First-principles data

BiSb5Te9 (Cm), sheet, 1 layer | PBE+D3(BJ) | VBM depth below vacuum: 4.96 eV
Sn2BiSb3Te8 (Cm), sheet, 1 layer | revPBE | VBM depth below vacuum: 4.91 eV
AlTaO4 (Pbcn), (010) surface, 11.3 Å film | DFT (PBEsol) | VBM depth below vacuum: 7.09 eV
theta-Al2O3 (C2/m), (110) surface, 8.6 Å film | DFT (PBEsol) | VBM depth below vacuum: 6.58 eV
germanium(II) telluride (GeTe), V_Te^× in a sheet, supercell of 36 atoms | LAK | VBM depth below vacuum: 3.88 eV
indium gallium phosphide InGaP2 (P3m1), (11-20) surface plane, 6.0 Å thick layer | DFT-LDA | VBM depth below vacuum: 5.72 eV
lead dibromide (PbBr2) (Pnma), nanosheet, layer count 3 | rev-vdW-DF2 | VBM depth below vacuum: 7.00 eV
cubic gallium monophosphide(110), 15.4 Å thick layer | DFT (PBEsol) | VBM depth below vacuum: 5.29 eV [experiment: ionisation energy = 5.95 eV ((110) face)]
Bi2O2Se (I4/mmm), (101) surface, 7.4 Å film | DFT (PBE) | VBM depth below vacuum: 4.48 eV [experiment: Bi2O2Se (I4/mmm): ionisation energy = 5.1 eV (n-type, valence band level)]
CdTeMoO6 (P-421m), nanosheet, layer count 2 | HSE06@PBE | VBM depth below vacuum: 8.95 eV
Cd4I3Br3Cl2, nanosheet | r2SCAN+D3(BJ) (remark: doubtful) | VBM depth below vacuum: 6.77 eV
molysite (iron trichloride), nanosheet, layer count 2 | r2SCAN+rVV10 (remark: not the ground state) | VBM depth below vacuum: 7.88 eV